Calculated properties

Ta3NbCo8 [Imm2] by MACE-MPA-0 (machine-learned potential) -> volume per atom 12.8 Å^3/atom
orthorhombic Cu₂SSe₂Si [Cmc2₁, no. 36] by DFT-HSE06 -> volume per atom 19.8 Å^3/atom
Cs2CaZn2Se2S2 [C2/m] by PBE0 -> volume per atom 28.5 Å^3/atom
brownmillerite Al₂Ca₂O₅ by DFT-HSE06 -> volume per atom 11.3 Å^3/atom
Rb2PdH4 [I4/mmm] by DFT-HSE06 -> volume per atom 21.7 Å^3/atom; vs experimental value: Rb2PdH4 (P42/mnm): volume = 20.60 Å³/atom (diffraction)
monoclinic AlN₃Sc₂ [P2₁/m, no. 11] by r2SCAN+D3(BJ) -> volume per atom 10.2 Å^3/atom
cubic CuMo₃ [Pm3̄n, no. 223] by GAM -> volume per atom 14.9 Å^3/atom
tetragonal GaInZr₂ [P4/mmm, no. 123] by DFT-PBEsol -> volume per atom 19.7 Å^3/atom
B1 AgF by PET-MAD-S 1.6 (machine-learned potential) -> volume per atom 14.9 Å^3/atom; vs experimental value: volume = 14.89 Å³/atom (diffraction)
tetragonal CuMg₄Rh₃ [I4/mmm, no. 139] by SevenNet-0 (machine-learned potential) -> volume per atom 15.3 Å^3/atom
monoclinic LaLuO₁₂W₃ [Cc, no. 9] by DFT-r2SCAN -> volume per atom 14.1 Å^3/atom
tetragonal Co₈Ta [I4/mmm, no. 139] by DFT-PBEsol -> volume per atom 11.0 Å^3/atom